Calculated properties

r2SCAN meta-GGA gives anti-CdCl2-type cesium oxide (R-3m, rhombohedral) a mean atomic volume of 34 Å3/atom. In experiments on it, the volume is 33.10 Å³/atom (diffraction).
r2SCAN meta-GGA gives Ca2CuPt (Amm2, orthorhombic) a mean atomic volume of 23 Å3/atom.
r²SCAN+rVV10 gives TlMn2CrO6 (Cmcm) a mean atomic volume of 14 Å3/atom.
r²SCAN+D4 gives Cl3NSe2 (P-1, triclinic) a mean atomic volume of 25 Å3/atom.